crystal  space group  case  lab value  functional  remark  result
Pt3Ti  Pmmn  -  Pt3Ti (P-3m1): volume 14.61 Å³/atom (diffraction)  EAM (force field)  -  average volume per atom 15.6 Å^3/atom
Hf2GaC  R3m  -  -  r2SCAN+SOC  -  formation energy from the elements -0.84 eV/atom
Ga3InPSb3  Amm2  under biaxial strain of +1.5% in the (100) plane  -  r²SCAN  doubtful  extinction coefficient k at 589 nm 1.247
LaAgRb2Cl6  Fm-3m  under biaxial strain of +1.5% in the (110) plane  -  r²SCAN  -  ρ_calc 3.199 g/cm^3; average nearest-neighbor distance 2.906 angstrom; shortest Ag–neighbor distance in the first coordination shell 2.684 angstrom; longest Ag–X distance (X = first-shell neighbor) 2.763 angstrom; (110) out-of-plane strain -1.821 %
FeTi5  Cmmm  -  -  r²SCAN  doubtful: two programs disagree under PBEsol  DOS within ~0.2 eV of E_F 1.026 states/eV per atom
TiMg2O4  Imma  -  -  PET-OMAD-S (machine-learned potential)  -  average volume per atom 10.7 Å^3/atom
2H-NbS2  -  -  -  rVV10  -  DOS within ~0.2 eV of E_F 0.961 states/eV per atom; Voigt–Reuss–Hill shear modulus 20.47 GPa; isotropic Young's modulus in the Voigt–Reuss–Hill (VRH) scheme 54.23 GPa; total-energy difference E − E_R3m 2.83 meV/atom; VRH Poisson's ratio 0.325
VS  F-43m  -  VS (phase not stated): formation enthalpy -188 kJ/mol (298 K)  HSE06  doubtful: it includes the strain energy of another functional's geometry  formation energy from the elements -1.11 eV/atom
Ga3AgZr2  R-3m  -  -  HSE06  -  DOS within ~0.2 eV of E_F 0.343 states/eV per atom
CrTa7  Pmmm  -  -  MACE-MPA-0 (machine-learned potential)  -  average volume per atom 17.4 Å^3/atom
RhBiF6  R-3  -  -  GGA-PBEsol  -  average volume per atom 15.0 Å^3/atom
CdSr2O2I2  C2/m  cell parameters taken from Sr2ZnO2I2  -  HSE06  -  theoretical direct gap E_g,dir 4.621 eV
In3Au2Ni  P3m1  -  -  SevenNet-l3i5 (machine-learned potential)  -  c11 44.53 GPa; c12 48.53 GPa; c13 64.97 GPa; c33 96.82 GPa; c44 -5.68 GPa
Co2Cu2In3Sb3  P3m1  -  -  r²SCAN  -  incompressibility 89 GPa
Co6ZrSi6  P6/mmm  +3.38% shear deformation between [1-100] and [0001]  -  PBEsol+SOC  -  DOS within ~0.4 eV of E_F 0.646 states/eV per atom
VCuO3  Im-3  -  -  r²SCAN  -  average volume per atom 9.4 Å^3/atom
Ga3LiCa  I-4m2  -4.5% [100] uniaxial strain  -  r²SCAN  -  c-axis length 11.19 angstrom; ρ_calc 4.487 g/cm^3; average nearest-neighbor distance 2.653 angstrom; shortest Ga–neighbor distance in the first coordination shell 2.496 angstrom; longest Ga–X distance (X = first-shell neighbor) 2.601 angstrom; average transverse strain 1.251 %
Al2SiO5  Pnnm  at 16 GPa  Al2SiO5 (andalusite, Pnnm) at ambient pressure: refractive index 1.639 (at 589 nm, mean over directions)  r2SCAN0  -  onset energy of strong light absorption (abs. coeff. 10/μm) 10.16 eV; reflectance at 589 nm 4.687 %; refractive index at 589 nm 1.553; extinction coefficient k at 589 nm 0.000; refractive index at 193 nm 1.629; extinction coefficient k at 193 nm 0.000
PbMgP2  I-42d  -  -  LDA  -  onset energy of strong light absorption (abs. coeff. 10/μm) 1.292 eV; reflectance at 589 nm 35.51 %; refractive index at 589 nm 3.235; extinction coefficient k at 589 nm 1.460; refractive index at 193 nm 1.311; extinction coefficient k at 193 nm 2.361
Ni5Ru4  I4/mmm  -  -  r2SCAN+rVV10  -  average volume per atom 11.8 Å^3/atom
CsLiZnTe2  I-4m2  -  -  PET-OMAD-S (machine-learned potential)  -  c44 14.39 GPa; VRH Poisson's ratio 0.225; polycrystalline P-wave velocity 2.815 km s⁻¹; polycrystalline shear wave velocity 1.677 km s⁻¹; Θ_D (elastic) 177.9 K
CuNb2  I4/mcm  -  -  GGA-PBEsol  -  reflectance at 589 nm 61.34 %; refractive index at 589 nm 2.929; extinction coefficient k at 589 nm 3.856; refractive index at 193 nm 1.104; extinction coefficient k at 193 nm 2.091
TiPt3S3Te4Se  Cm  -  -  TM  -  DOS within ~0.4 eV of E_F 0.269 states/eV per atom
Mo3SnS6Te2  P3m1  -  -  LAK  -  DOS within ~0.4 eV of E_F 0.099 states/eV per atom